Computed values

FeB$_{2}$ (No. 191) by BLYP (remark: doubtful: it relaxed to a cell whose proportions differ from the given one's by over 8%) => volume per atom 7.7 Å³ per atom; vs experiment: volume = 8.12 Å³/atom (diffraction)
Cu$_{2}$BaNb$_{2}$O$_{7}$ (No. 139) by TPSS (remark: doubtful: it includes the strain energy of another functional's geometry) => ΔH$_{f}$ -2.00 eV atom⁻¹
Y$_{5}$AsSe$_{4}$ (No. 71) by DFT (PBEsol) => density of states within about 0.2 eV of the Fermi energy 0.432 states/eV per atom
LiCo$_{3}$C (No. 221) by DFT (PBEsol) => ρ 6.534 g cm⁻³, mean distance to the closest neighbouring atom 1.991 Å, lattice constant a 3.678 Å, mean distance between the cobalt site and the 2 closest atoms 1.839 Å
Mn$_{2}$B$_{2}$Ga (No. 65) by r2SCAN-L => magnetic moment per atom 0.17 μ_B/atom
LuMg2La (Fm-3m) by DFT (PBEsol) => density of states within about 0.2 eV of the Fermi energy 1.031 states/eV per atom, avg. Fermi velocity v$_{F}$ 3.212 10⁵ m/s
Ba$_{3}$ZrTi$_{2}$O$_{9}$ (No. 25), ε$_{biax}$ = +1% in the (010) plane by MACE-MPA-0 (machine-learned potential) => volume per atom 14.4 Å³ per atom
Cu$_{2}$SnS$_{2}$Te (No. 44) by r2SCAN meta-GGA => volume per atom 22.6 Å³ per atom